Simulation summary

r2SCAN+rVV10 predicts that In5BiSe (space group P321) has a heat of formation of -0.11 eV atom⁻¹. r²SCAN gives Mn2ThGeSi (space group I4mm, #107) a heat of formation of -0.61 eV atom⁻¹. r²SCAN gives the (10-12) surface of WB4 (space group P63/mmc) a surface energy σ of 3.40 J/m^2. HSE06 gives Mn2N3H5 (space group P-1, #2) a calculated band gap of 1.50 eV. HSE06 predicts that TaAg2XeF11 (space group P1, #1) has a calculated band gap of 2.73 eV. r²SCAN predicts that Si2O3F2 (space group P321, #150) has a bulk modulus K of 15 GPa. r²SCAN predicts that BiMn6Ba4SbAs6 (space group P4mm, #99) has a maximum local magnetic moment of 3.96 Bohr magnetons, a magnetization of 0.00 T, a magnitude of the spin polarization at the Fermi level of 0.00 % and an energetic preference for ferromagnetism over the lowest-lying alternative ordering of -408 meV per magnetic atom. r²SCAN predicts that La2Ge3N4 (space group P-421m, #113) has a calculated band gap of 1.45 eV. r²SCAN predicts that Mo2Hf (space group I4/mmm, #139) has a V/N of 17.3 Å³/atom. Experimentally, Mo2Hf (Fd-3m) has a volume of 18.13 Å³/atom (diffraction). r²SCAN gives Cu5MgO8 (space group P21/c) a density of 5.50 g/cc, a decomposition energy ΔE_d (compound minus competing phases) of 15 meV atom⁻¹ and a cohesive energy per atom of 4.10 eV atom⁻¹. r2SCAN+DMFT at 600 K with a fixed double counting predicts that IrFe3Ca2Ge4 (space group P1, #1) (double counting: fixed, bands: r2scan, kelvin: 600) has a magnetic-ion contribution to the states at the poorer edge of the DMFT gap (0 if there is no gap or a wide band sets it) of 0.00 %. r²SCAN gives ScSrO (space group P2/m, #10) (non-spin-polarized) a V/N of 26.7 Å³/atom.